{"compound": "O5SnW", "space_group": "Pmma", "system": "(001)-plane biaxial strain: -0.8%", "method": "rev-vdW-DF2", "mean atomic volume [Å³/atom]": 14.9}
{"compound": "In4PSb3", "space_group": "P-4m2", "method": "r2SCAN", "mean atomic volume [Å³/atom]": 32.7}
{"compound": "MgPtAgGa", "space_group": "F-43m", "method": "PBEsol", "mean atomic volume [Å³/atom]": 15.9}
{"compound": "CsMo2O8V", "space_group": "P-3m1", "method": "MACE-MPA-0 (machine-learned potential)", "mean atomic volume [Å³/atom]": 20.5, "experiment": "volume = 18.45 Å³/atom (diffraction)"}